First-principles data

[SCAN] monoclinic OsSi2P4 in Pc: atomic volume = 16 Å³ per atom
[r2SCAN] monoclinic NaSbO3 in C2/m, nonmagnetic calculation: atomic volume = 14 Å³ per atom; vs measured: NaSbO3 (R-3): volume = 12.92 Å³/atom (diffraction)
[r2SCAN+rVV10] rhombohedral GaAlSb2 in R3m: atomic volume = 29 Å³ per atom
[r2SCAN] hexagonal NaTi12B6O6N6 in P-62m: atomic volume = 10 Å³ per atom
[r2SCAN] trigonal Pd9Zn3B in P-3m1: atomic volume = 14 Å³ per atom
[r2SCAN+rVV10] monoclinic CsLiGa2Te2S2 in C2/m: atomic volume = 29 Å³ per atom
[r2SCAN+rVV10] orthorhombic Mg3WN4 in Pmn21: atomic volume = 13 Å³ per atom
[r2SCAN+D4] triclinic (C16H17ONSe)(C16H17O2N) in P1: atomic volume = 9 Å³ per atom
[r2SCAN+rVV10] Pt2Sn in P4/mmm: atomic volume = 17 Å³ per atom
[r2SCAN+rVV10] GdSc22CrTe12S24 in Pmm2: atomic volume = 25 Å³ per atom
[r2SCAN] cubic Th3Co3Sb4 in I-43d: atomic volume = 22 Å³ per atom; vs measured: volume = 21.93 Å³/atom (diffraction)
[r2SCAN+D4] trigonal Y2CBr2 in P-3m1: atomic volume = 24 Å³ per atom